Calculated properties

DFT-r2SCAN predicts that Sr2MnWO6 (P21/c, No. 14) (remark: not the ground state) has a theoretical max. energy gap near E$_{F}$ of 0.841 eV and a theoretical ε(lowest unoccupied) − ε(highest occupied) of 0.841 eV.
evGW@r2SCAN predicts that Mo$_{\mathrm{Ga}}$ in delafossite copper gallium oxide (x_Mo = 25%) has a theoretical max. energy gap near E$_{F}$ of 2.243 eV and a theoretical ε(lowest unoccupied) − ε(highest occupied) of 2.243 eV. Experiment gives undoped CuGaO2 (R-3m) a band gap of 2.55 eV (powder, optical absorption).